Computed values

Within HSE06@PBE, SnSi7Ge8 [Pm] (+2% biaxial strain in the (100) plane) is found to have a calculated minimum direct energy gap of 0.655 eV.

Within PBEsol, GdO2 [Fm-3m] (at 4 GPa) is found to have a lattice constant a of 5.335 angstrom, a mass density of 8.278 g cm⁻³, an average nearest-neighbour interatomic distance of 2.310 angstrom and an average of the 8 shortest interatomic distances from the Gd site of 2.310 angstrom.

LaNi2P2 [I4/mmm] was studied in PBE, where its volume per atom equals 15.7 Å³/atom. In the lab, LaNi2P2 (I4/mmm) shows a volume of 15.47 Å³/atom (diffraction).

Within RPBE, MoNbN2 [P4/mmm] is found to have a lowest ω_opt(Γ) (< 0 if imaginary) of -317.2 cm^-1.

A sheet of MoReS4 was studied in PET-OMAD-S (machine-learned potential), where its formation energy from the elements equals -0.69 eV per atom.

Ba2LaSbO6 [C2/m] was studied in WC (remark: doubtful), where its hole conductivity effective mass (directional harmonic mean) equals 5.491 m_e.

Within PBE, V4CoSb2 [I4/mcm] is found to have a total magnetic moment per atom of 0.02 Bohr magnetons per atom.

Within LDA, Si7C3Ge4 [Imm2] (under 2.5 GPa pressure) is found to have a volume per atom of 15.0 Å³/atom.